LaAuGe$_{0.25}$Sn$_{0.75}$ (P6$_{3}$mc), random alloy; r²SCAN; ΔH$_{f}$: -0.95 eV per atom
YTi$_{2}$Al$_{4}$ (I4/mmm); r²SCAN; ΔH$_{f}$: -0.48 eV per atom
RhAl$_{0.733}$Zn$_{0.267}$ (Pm$\bar{3}$m), random alloy; r²SCAN; ΔH$_{f}$: -1.02 eV per atom
Ni$_{0.25}$Fe$_{0.75}$TiO$_{3}$ (R$\bar{3}$), random alloy; r2SCAN+U; ΔH$_{f}$: -2.56 eV per atom
Cu$_{3}$AsSSe$_{3}$ (I$\bar{4}$2m), random alloy; r²SCAN; ΔH$_{f}$: -0.21 eV per atom
Ba$_{6}$Nb$_{2}$O$_{11}$ (P1); r²SCAN; ΔH$_{f}$: -3.08 eV per atom
MgTe$_{0.938}$O$_{0.062}$ (P6$_{3}$mc), random alloy; r2SCAN+rVV10; ΔH$_{f}$: -1.09 eV per atom
Ta$_{2}$V$_{0.083}$Mg$_{0.917}$O$_{6}$ (P4$_{2}$/mnm), random alloy; r2SCAN+U; ΔH$_{f}$: -3.22 eV per atom
Ni0.733Ru0.267Al (Pm-3m), random alloy; r²SCAN; ΔH$_{f}$: -0.70 eV per atom
Nb$_{0.5}$Cr$_{0.5}$ (Im$\bar{3}$m), random alloy; r²SCAN; ΔH$_{f}$: 0.19 eV per atom
GeS$_{0.25}$Se$_{0.75}$ (Pnma), random alloy; r2SCAN+rVV10; ΔH$_{f}$: -0.23 eV per atom
cubic Y2O3 (Ia-3); r²SCAN; ΔH$_{f}$: -3.87 eV per atom; vs experiment: formation enthalpy -1905.3 kJ/mol, or -3.9494 eV/atom (298 K)
Mo$_{0.5}$W$_{0.5}$O$_{3}$ (P2$_{1}$/c), random alloy; r²SCAN; ΔH$_{f}$: -2.19 eV per atom
Cu2Si0.75Ge0.25Se3 (Cc), random alloy; r²SCAN; ΔH$_{f}$: -0.34 eV per atom
Hf$_{6}$C$_{5}$N (C2/m); r²SCAN; ΔH$_{f}$: -1.27 eV per atom
C$_{0.931}$Si$_{0.069}$ (Fd$\bar{3}$m), random alloy; r²SCAN; ΔH$_{f}$: 0.35 eV per atom
HgTe$_{0.114}$S$_{0.886}$ (F$\bar{4}$3m), random alloy; r2SCAN+rVV10; ΔH$_{f}$: -0.19 eV per atom
Al$_{0.25}$Zr$_{0.75}$B$_{2}$ (P6/mmm), random alloy; r²SCAN; ΔH$_{f}$: -0.76 eV per atom
Ti0.233Ta0.767C (Fm-3m), random alloy; r²SCAN; ΔH$_{f}$: -0.80 eV per atom
Ti1.167V3.833Se4 (I4/m), random alloy; r²SCAN; ΔH$_{f}$: -0.93 eV per atom
WMo$_{2}$O$_{8}$ (P$\bar{3}$m1); r2SCAN+rVV10; ΔH$_{f}$: -2.07 eV per atom
GdDyO$_{3}$ (Ia$\bar{3}$), random alloy; r²SCAN; ΔH$_{f}$: -3.81 eV per atom
Mg0.375Zn0.625SiN2 (Pna21), random alloy; r²SCAN; ΔH$_{f}$: -1.12 eV per atom
CuIn$_{0.65}$Al$_{0.35}$Te$_{2}$ (I$\bar{4}$2d), random alloy; r2SCAN+rVV10; ΔH$_{f}$: -0.35 eV per atom
Bi$_{0.2}$Sb$_{1.8}$Te$_{3}$ (R$\bar{3}$m), random alloy; r2SCAN+rVV10; ΔH$_{f}$: -0.15 eV per atom
schmitterite (UTeO$_{5}$) (Pbcm); r2SCAN+rVV10; ΔH$_{f}$: -2.38 eV per atom; vs experiment: formation enthalpy -1605 kJ/mol (298.15 K, National Bureau of Standards evaluation of thermochemical measurements)
Sc$_{5}$HfN$_{5}$ (C2/m); r²SCAN; ΔH$_{f}$: -1.97 eV per atom
SnSbSe3 (R3m); r2SCAN+rVV10; ΔH$_{f}$: -0.32 eV per atom
L12 MnZn$_{3}$; r²SCAN; ΔH$_{f}$: -0.10 eV per atom
Sr6YMn0.5Sc0.5(BO3)6 (P-1, No. 2), random-alloy phase; r2SCAN+U; ΔH$_{f}$: -3.19 eV per atom
W7MoSe16 (P-6m2); r2SCAN+rVV10; ΔH$_{f}$: -0.63 eV per atom
Ba$_{2}$NiReO$_{6}$ (Fm$\bar{3}$m); r²SCAN; ΔH$_{f}$: -2.31 eV per atom